DFT results

Formula, Space group, Method, Volume [Å³/atom], experiment
triclinic CoGd7I12, "P1, no. 1", r²SCAN+rVV10, 36.5, "CoGd7I12 (R-3): volume = 36.61 Å³/atom (110 K, diffraction)"
hexagonal LaO, "P63/m, no. 176", r²SCAN+rVV10, 24.9, -
monoclinic PuFeRbS3, "P21/m, no. 11", r²SCAN+rVV10, 26.8, -
orthorhombic Zn5Au5Sr2, "Pmmm, no. 47", r2SCAN, 19.7, -
cubic AlRuCoHf, "F-43m, no. 216", r2SCAN, 14.3, -
rhombohedral FeRb2Te3O12, "R-3m, no. 166", r2SCAN, 14.2, -
tetragonal Sn2SbTe, "I41/amd, no. 141", r²SCAN+rVV10, 29.8, -
monoclinic CeBaTl2Se4, "P2/m, no. 10", r²SCAN+rVV10, 32.1, -
tetragonal Cd2GeS4, "I-42m, no. 121", r²SCAN+rVV10, 24.8, -
triclinic C14H18ClCuN4S2, "P-1, no. 2", r²SCAN+rVV10, 10.3, -
monoclinic C16H10Cl2N2O4, "P21/c, no. 14", r²SCAN+rVV10, 10.3, -
tetragonal AuTa8, "I4/mmm, no. 139", r2SCAN, 17.9, -
K4Ce3ScS8, R-3m, r²SCAN+rVV10, 26.7, -
orthorhombic Mn2YbSr3O8, "Amm2, no. 38", r²SCAN+U, 12.7, -
cubic Co4TiMg, "F-43m, no. 216", r2SCAN, 12.8, -
tetragonal PaCrGe2O8, "I-4m2, no. 119", r²SCAN+U, 12.1, -
Ru4Al3B2, P4/mmm, r2SCAN, 11.7, -
orthorhombic AgRbIBr6, "Imm2, no. 44", r²SCAN+rVV10, 34.6, -
tetragonal Rh2HfSc, "P4/mmm, no. 123", r2SCAN, 17.0, -
orthorhombic AmP3O9, "C2221, no. 20", r2SCAN, 13.5, -
Mg5ZnGa6, Immm, r2SCAN, 18.0, -
trigonal CrYPoO6, "P-31c, no. 163", r2SCAN, 12.9, -
orthorhombic Rh6Mg5Sb, "Immm, no. 71", r2SCAN, 15.0, -
triclinic TiFeO3, "P1, no. 1", r²SCAN+U, 10.6, TiFeO3 (R-3): volume = 10.53 Å³/atom (diffraction)
rhombohedral AlTe, "R3m, no. 160", r²SCAN+rVV10, 31.3, -
BaPd(IO3)4, P1, r2SCAN, 16.9, "volume = 16.60 Å³/atom (293 K, diffraction)"
monoclinic Zn3AuCa3, "C2/m, no. 12", r2SCAN, 24.1, -
InSn4Bi, C2/m, r2SCAN, 28.4, -
trigonal PuNiCeO6, "P-31c, no. 163", r²SCAN+U, 13.3, -
orthorhombic HoSCl, "Pmmn, no. 59", r²SCAN+rVV10, 26.0, -
LaFe4B4, P42/n, r2SCAN, 11.1, -
LaSiF, Cmcm, r2SCAN, 19.4, -